First-principles data

With HSE06, we obtain for ordered PbS0.6Te0.4 in I-4m2 a calculated direct band gap of 1.099 eV.

With PBE0@PBE, we obtain for ordered Ge0.5Sn2.5N4 in R-3m a calculated E_gap of 2.0 eV.

Calculations on LaScO3 in P3m1 with B3LYP yield a calculated E_gap of 5.5 eV. As measured, LaScO3 (Pnma) has a band gap of 6.0 eV (onset of optical conductivity).

With r2SCAN+rVV10, we obtain for Pt3PdSi4 in Pm (+1.2% biaxial strain in the (100) plane) a calculated E_gap of 0.0 eV.